Sn2TiS3Se3 in P3m1 (-1.6% isotropic strain within the (0001) plane) was studied in DFT (r2SCAN), where its density of states within about 0.2 eV of the Fermi level equals 0.068 states/eV per atom. A 2D sheet of InTe (indium monotelluride) was studied in DFT (r2SCAN), where its electron affinity equals 3.78 eV. Within DFT (PBE), Ge (germanium) in P4_32_12 is found to have a computed smallest direct gap of 0.201 eV. Within rev-vdW-DF2, PbCdO2 in P4mm is found to have a formation energy of -1.03 eV per atom. As measured, SrTiO3 (Pm-3m) has an electronic permittivity of 6.1 (from refractive index squared). As measured, SrTiO3 (phase not stated) has a refractive index of 2.38 (4.2 to 300 K). antiferrodistortive strontium titanate was studied in DFT (LDA), where its mean electronic relative permittivity equals 6.387 and its long-wavelength refractive index (mean over directions) equals 2.527. Within DFT (PBE), Cu5NiTb in Pnma is found to have a volume of 14.3 Å³ per atom. ScLiS2 in P3m1 (+2% isotropic strain within the (0001) plane) was studied in PBE+D3(BJ), where its volume equals 20.7 Å³ per atom. Within DFT (PBEsol), HfTiO4 (hafnium titanate) in I-4m2 (under 6 GPa pressure) is found to have a volume of 12.2 Å³ per atom. Within DFT (PBEsol), ScAlP2 in P3m1 is found to have a lattice constant a of 4.001 Å, a lattice constant c of 6.616 Å, a density of 2.423 g/cm³ and a mean distance to the nearest neighbour of 2.412 Å. Within DFT (r2SCAN), a 2D sheet of HfSSe is found to have an electron affinity of 5.08 eV. Experiment gives GeO2 (P42/mnm) a band gap of 4.68 eV (rutile). Within PBE+D3(BJ), rutile germanium dioxide is found to have a computed smallest direct gap of 1.265 eV. Nb2Zr2HfN5 in I4mm (under 5 GPa pressure) was studied in MS2, where its density of states within about 0.2 eV of the Fermi level equals 0.337 states/eV per atom. Within LAK, ScInYN3 in P-3m1 is found to have a hole mass (harmonic mean over directions) of 0.462 m_e. Within PET-MAD-S 1.6+D3(BJ) (machine-learned potential), trigonal selenium (+0.8% isotropic strain within the (0001) plane) (remark: doubtful: it relaxed to a cell whose proportions differ from the given one's by over 8%) is found to have an energy relative to the unstrained cell of 0.233 meV/atom and a mean in-plane stress, positive in tension of 0.143 GPa. Within r²SCAN+D4, TlNaSe2 in I-4m2 is found to have a volume of 25.9 Å³ per atom. KMnSe2 in C2/c was studied in DFT (PBEsol), where its magnetic moment equals 0.00 μB per atom. Within PBE+D3(BJ), Ti4HfSe10 in P-3m1 (-0.8% isotropic strain within the (0001) plane) (remark: doubtful: the average over energy may be far from the value at the Fermi level itself, and can even change the other way) is found to have a density of states within about 0.4 eV of the Fermi level of 0.299 states/eV per atom. Within DFT (PBEsol), VS (vanadium monosulfide) in Cmcm is found to have a density of states within about 0.4 eV of the Fermi level of 0.733 states/eV per atom. NbTaK2O6 in Amm2 (+1.5% isotropic strain within the (001) plane) was studied in hybrid DFT (HSE06), where its computed smallest direct gap equals 3.052 eV. As measured, unstrained SiO2 (C2221) has a volume of 15.08 Å³/atom (diffraction). SiO2 in C2221 (-4.5% biaxial strain in the (100) plane) was studied in non-SCC DFTB (tight binding), where its volume equals 12.5 Å³ per atom. In the lab, Fe0.25Co0.25Ni0.25Pt0.25 (alloy, Fm-3m) shows a saturation moment per atom of 1.456 μB (50 K, isothermal magnetization curve). FeCoPtNi in Pmmm was studied in DFT (PBE), where its magnetic moment equals 1.39 μB per atom. In3AlN4 in Pm-3m was studied in PET-OMAD-S (machine-learned potential), where its volume equals 11.7 Å³ per atom. Ba3BPO3 in P6_3/mmc was studied in DFT (PBEsol), where its formation energy equals -2.32 eV per atom. Within DFT (PBEsol), NaTlI2 in P4/mmm (lattice fixed to that of TlInI2) is found to have a lowest optical phonon at the zone centre (negative if imaginary) of 15.37 cm⁻¹.